DFT results

BEEF-vdW predicts that indium disilicate (C2/m) (+1.6% uniaxial strain along [001], other dimensions held) has a calculated smallest direct gap of 3.014 eV. hybrid DFT (HSE06) gives orthorhombic germanium selenide (+1.5% uniaxial strain along [010], other dimensions held) a calculated smallest direct gap of 1.563 eV. Experiment gives unstrained GeSe (orthorhombic layered, Pnma) a smallest direct gap of 1.21 eV (300 K, photoreflectance).